cubic Laves phase Al<sub>2</sub>Gd | AM05 | volume: 20.0 Å³/atom
cubanite (Fe<sub>2</sub>CuS<sub>3</sub>) | rev-vdW-DF2 | volume: 17.6 Å³/atom [lab value: volume 18.68 Å³/atom (diffraction)]
L12 SnPd<sub>3</sub> | SCAN | volume: 15.8 Å³/atom [lab value: volume 15.71 Å³/atom (diffraction)]
monoclinic gold(III) chloride (AuCl<sub>3</sub>) (space group P2<sub>1</sub>/c, no. 14) | DFT-r2SCAN | volume: 28.0 Å³/atom [lab value: volume 26.81 Å³/atom (diffraction)]
Ni2SiO4 (space group Fd-3m) | vdW-DF3-opt2 | volume: 9.4 Å³/atom [lab value: volume 9.30 Å³/atom (296 K, diffraction)]
cubic barium hexaboride (BaB<sub>6</sub>) (space group Pm-3m, no. 221) | rVV10 | volume: 11.2 Å³/atom [lab value: volume 11.11 Å³/atom (diffraction)]
ICl (space group P21/c) | optB88-vdW | volume: 33.8 Å³/atom [lab value: volume 35.72 Å³/atom (diffraction)]
cubic SnNbNi<sub>2</sub> (space group Fm-3m, no. 225) | vdW-DF3-opt2 | volume: 14.6 Å³/atom [lab value: volume 14.74 Å³/atom (diffraction)]
BeTe (space group F-43m) | SCAN | volume: 22.5 Å³/atom
cubic Ir<sub>2</sub>Ce (space group Fd-3m, no. 227) | PBE+D3 | volume: 17.9 Å³/atom
L12 LaPd3 (space group Pm-3m) | vdW-DF2 | volume: 21.2 Å³/atom [lab value: volume 18.85 Å³/atom (diffraction)]
Fe3C-type Pd<sub>3</sub>Si | OFR2 | volume: 14.3 Å³/atom
hexagonal Sn<sub>3</sub>Zr<sub>5</sub> (space group P6<sub>3</sub>/mcm, no. 193) | optB88-vdW | volume: 22.8 Å³/atom
orthorhombic Sn<sub>2</sub>ZnNa<sub>2</sub>S<sub>6</sub> (space group Fdd2, no. 43) | DFT-PBEsol | volume: 25.1 Å³/atom [lab value: volume 25.28 Å³/atom (293 K, diffraction)]
Tb4GaSbS9 (space group Aea2) | revPBE | volume: 23.1 Å³/atom [lab value: volume 21.94 Å³/atom (293 K, diffraction)]
A15 Mo3Al (space group Pm-3n) | HSEsol | volume: 14.6 Å³/atom
α-tin | r2SCAN0 | volume: 34.4 Å³/atom [lab value: volume 34.19 Å³/atom (diffraction)]
monoclinic sodium trititanate (Na<sub>2</sub>Ti<sub>3</sub>O<sub>7</sub>) (space group P2<sub>1</sub>/m, no. 11) | B3LYP | volume: 12.3 Å³/atom [lab value: volume 12.16 Å³/atom (diffraction)]
orthorhombic copper(I) thiocyanate (CuSCN) (space group Pbca, no. 61) | revPBE+D3 | volume: 15.6 Å³/atom [lab value: volume 16.53 Å³/atom (diffraction)]
orthorhombic RhLa (space group Cmcm, no. 63) | DFT-PBEsol | volume: 22.6 Å³/atom
beta-lead dioxide (space group P4<sub>2</sub>/mnm, no. 136) | DFT-PBEsol | volume: 14.2 Å³/atom [lab value: volume 13.88 Å³/atom (diffraction)]
Heusler-type trimanganese silicide | rev-vdW-DF2 | volume: 10.9 Å³/atom [lab value: volume 11.71 Å³/atom (diffraction)]
Ba2V4Te3O18 (space group C2/c) | PBE0 | volume: 15.7 Å³/atom [lab value: volume 15.09 Å³/atom (293 K, diffraction)]
pyrochlore neodymium zirconate | optB86b-vdW | volume: 13.9 Å³/atom [lab value: volume 13.86 Å³/atom (diffraction)]